Calculated properties

- sulvanite-type copper vanadium selenide: r²SCAN atomic volume 21.7 Å^3/atom
- tetragonal lithium aluminum tetrafluoride [I$\bar{4}$m2]: r²SCAN atomic volume 11.0 Å^3/atom
- cubic Ca$_4$Rh$_6$TlP$_6$ [Im$\bar{3}$m]: r²SCAN atomic volume 17.5 Å^3/atom
- cubic RbNa$_3$TiS$_4$ [P$\bar{4}$3m]: HSE atomic volume 32.9 Å^3/atom
- monoclinic RbSeCN [Cm]: r2SCAN+rVV10 atomic volume 25.1 Å^3/atom
- Sr2RuRh3 [R-3m]: GGA-PBEsol atomic volume 18.5 Å^3/atom
- Na2Ba4O4(O2) [R3m]: r²SCAN atomic volume 18.4 Å^3/atom
- cubic dinickel silicide [Fm$\bar{3}$m]: r²SCAN atomic volume 12.2 Å^3/atom [expt.: Ni2Si (P63/mmc): volume 10.51 Å³/atom (diffraction)]
- cubic lithium zinc phosphide [F$\bar{4}$3m]: r²SCAN atomic volume 15.5 Å^3/atom [expt.: volume 16.08 Å³/atom (diffraction)]
- tetragonal Rh$_2$TlP$_2$ [I4/mmm]: r²SCAN atomic volume 20.0 Å^3/atom
- cubic Li$_6$BeO$_4$ [Fd$\bar{3}$m]: r²SCAN atomic volume 8.0 Å^3/atom
- triclinic rubidium hydrogen sulphate [P1]: HSE atomic volume 15.8 Å^3/atom [expt.: RbHSO4 (P21/c): volume 15.04 Å³/atom (diffraction)]
- monoclinic Sr$_3$Ru(CN)$_4$ [Cm]: r2SCAN+rVV10 atomic volume 16.8 Å^3/atom
- rhombohedral dibismuth triselenide: GGA-PBEsol atomic volume 28.3 Å^3/atom [expt.: volume 28.38 Å³/atom (diffraction)]
- Cs2OsO4 [Pnma]: r²SCAN atomic volume 23.0 Å^3/atom
- LiScTe2 [P-3m1]: r2SCAN+rVV10 atomic volume 25.5 Å^3/atom
- hexagonal SnTaSe$_2$ [P$\bar{6}$m2]: r2SCAN+rVV10 atomic volume 23.3 Å^3/atom
- hexagonal Cs$_6$HgSe$_4$ [P6$_3$mc]: r2SCAN+rVV10 atomic volume 41.4 Å^3/atom
- hexagonal BaAg$_5$ [P6/mmm]: r²SCAN atomic volume 22.7 Å^3/atom [expt.: volume 22.42 Å³/atom (diffraction)]
- rhombohedral CuTi$_2$N$_3$ [R$\bar{3}$m]: r²SCAN atomic volume 10.8 Å^3/atom
- orthorhombic SrAc$_2$Te$_3$S$_3$ [Pmmn]: r2SCAN+rVV10 atomic volume 28.9 Å^3/atom
- trigonal Na$_2$PbSe$_2$ [P$\bar{3}$m1]: r2SCAN+rVV10 atomic volume 26.9 Å^3/atom
- monoclinic CaGaSiN$_3$ [Cc]: HSE atomic volume 12.0 Å^3/atom
- trigonal SrLaCd$_2$Ge$_2$ [P$\bar{3}$m1]: r²SCAN atomic volume 26.6 Å^3/atom
- tetragonal KTlSe$_2$ [I$\bar{4}$2d]: r²SCAN atomic volume 34.1 Å^3/atom
- hexagonal NaZnP [P6$_3$/mmc]: rev-vdW-DF2 atomic volume 20.0 Å^3/atom
- orthorhombic Na$_4$AsH [Cmc2$_1$]: r²SCAN atomic volume 20.7 Å^3/atom
- TiGe2 [Cmcm]: r²SCAN atomic volume 16.1 Å^3/atom [expt.: TiGe2 (Fddd): volume 15.97 Å³/atom (diffraction)]
- tetragonal LaMg$_2$Ga$_2$ [I4/mmm]: GGA-PBEsol atomic volume 22.3 Å^3/atom
- Gd2S3-type yttrium sesquioxide: r²SCAN atomic volume 12.8 Å^3/atom [expt.: Y2O3 (Ia-3): volume 15.07 Å³/atom (298 K, diffraction)]
- tetragonal CsBaP [P4/nmm]: r²SCAN atomic volume 43.1 Å^3/atom
- orthorhombic K$_2$TeS$_2$ [Imm2]: r²SCAN atomic volume 29.6 Å^3/atom